Computed values

At the HSE level, Mo_Zr (5-fold site) in Zr4N3 (P-1) (1 in every 16 substituted) shows an electronic density of states near the Fermi level (within about 0.4 eV) of 0.346 states/eV per atom.
According to MACE-MPA-0 (machine-learned potential), the (11-20) SrHOI surface (P63mc) (film thickness 6.3 Å) has a γ_surf of 0.32 J/m2.
At the LDA level, Na3H2I (Immm) shows a directionally averaged hole effective mass (harmonic mean) of 1.216 m_e.
According to MACE-MPA-0 (machine-learned potential), Bi substituting for As (site 2 of 3) in InGa6As7 (R3) (1 in 14) has a substitution energy of 1.17 eV.
According to HSE, a neutral Al-on-Hf antisite in Hf2Ga2Al (Fdd2) (30-atom cell) has an electronic density of states near the Fermi level (within about 0.4 eV) of 0.361 states/eV per atom.
According to GGA-PBEsol, a neutral Se-on-Ag antisite in Ag4SnSe5 (I4/m) (40-atom cell, from the pure elements) has a formation enthalpy of 0.21 eV.
According to PBEsol+DMFT, Y3Fe4B4C3 (I4/mmm) has a largest paramagnetic-state d-shell local moment at long times of 1.401 μB and a largest instantaneous d-shell moment m_inst of 2.134 μB.
At the r²SCAN level, the (001) surface of Mo3Pt2N (P4132) (8.5 Å film) shows an average nearest-neighbor distance of 2.230 Å, a vertical distance between the film's topmost and bottommost nuclei of 7.654 Å and a minimum interatomic distance of 1.932 Å.
According to r²SCAN, the (110) BeZnTe2 surface (I-42d) (film thickness 6.2 Å) has an ionization energy of 5.62 eV.
According to GGA-PBEsol, Ba2SrMnS4O2 (I4/mmm) has a magnetization M of 0.10 μB per atom.
According to GGA-PBEsol, LiSr2RuO6 (I4/m) (remark: doubtful) has a mean atomic volume of 11.7 Å3/atom.
According to HSE, a neutral In vacancy (site 2 of 5) in In5GaN4As2 (Cm) (24-atom cell) has an electronic density of states near the Fermi level (within about 0.4 eV) of 0.143 states/eV per atom.
At the rVV10 level, a sheet of VPtSSe3 (Cm) (1 layer) shows an average nearest-neighbor distance of 2.453 Å, an out-of-plane distance between the outermost atoms of 3.246 Å, a cell length a of 3.580 Å and a b-axis length of 5.964 Å.
According to HSE, V_Ag (q = 0) (site 1 of 2) in Ag4Al3 (R3) (Ag-rich limit, 28-atom supercell) (remark: doubtful: it includes the strain energy of another functional's geometry) has a formation enthalpy of 0.55 eV.
At the HSE level, a neutral P interstitial in Na3POS3 (Cmc21) (32-atom cell, from the pure elements) shows a formation enthalpy of 1.92 eV.
Experimentally, Ti3Ir (Pm-3n) has a volume of 15.64 Å³/atom (diffraction). At the r²SCAN level, A15 Ti3Ir shows a mean atomic volume of 15.6 Å3/atom.
According to HSE, the (10-10) surface of ZrPdSi (P-62m) (22.8 Å film) (remark: doubtful: it includes the strain energy of another functional's geometry) has a γ_surf of 2.40 J/m2.
According to r2SCAN+D3(BJ), Hf3TiS2Se4Te2 (Cm) has a mean atomic volume of 25.4 Å3/atom.
According to PET-OMat-S (machine-learned potential), Mg2AuGaSe4 (I-42m) has a formation energy of -0.78 eV/atom.
At the LDA level, an atomically thin sheet of Co2Te2ClBr (Pmm2) (2-layer stack) (remark: doubtful) shows a vacuum work function of 6.23 eV.
According to HSE, TiCoP (Pnma) has an electronic density of states near the Fermi level (within about 0.4 eV) of 0.218 states/eV per atom.
According to GGA-PBEsol, MgMn2SnO6 (R3) has a largest single-site spin moment (m_max) of 3.718 μB.
At the N12-SX level, Cs2PbF2Cl2 (I4/mmm) shows a theoretical energy gap of 4.63 eV.
Experimentally, HgTe (F-43m) has a volume of 34.01 Å³/atom (diffraction). According to r²SCAN, wurtzite mercury(II) telluride has a mean atomic volume of 35.6 Å3/atom.
According to Stillinger-Weber (force field), CdHgZn2Se4 (Pm) has a mean atomic volume of 25.2 Å3/atom.
At the GGA-PBEsol level, the (10-10) surface of Pd6Sb2P (P-62m) (12.0 Å film) shows a vacuum work function of 4.67 eV.
According to HSE, Ga substituting for Zn (7-fold site) in La2Zn6Ge3 (P-62m) (1 in 18) has a substitution energy of 0.47 eV.
At the r2SCAN+D3(BJ)-ATM level, the (110) LiBa2RuO6 surface (Fm-3m) (film thickness 11.3 Å) shows a theoretical energy gap of 0.00 eV.
At the B3LYP level, Sb_Cd (site 2 of 2) in Cd2HgZn3Se6 (P3m1) (dopant: Sb, 25%) (remark: doubtful: the moment doesn't fit the electron count, so bands are partly filled on this k-mesh) shows a cell spin magnetic moment of 0.778 μB and a largest single-site spin moment (m_max) of 0.273 μB.
According to optB88-vdW, ZrNbSe2Te2 (C2/m) has an electronic density of states near the Fermi level (within about 0.4 eV) of 0.429 states/eV per atom.
According to r²SCAN, the (100) SrB2C2 surface (P4/mbm) (film thickness 5.4 Å) has a γ_surf of 1.97 J/m2.
At the HSE level, the (100) surface of HfNiSi2 (P4/nmm) (3.7 Å film) (remark: doubtful) shows an electronic density of states near the Fermi level (within about 0.2 eV) of 0.407 states/eV per atom.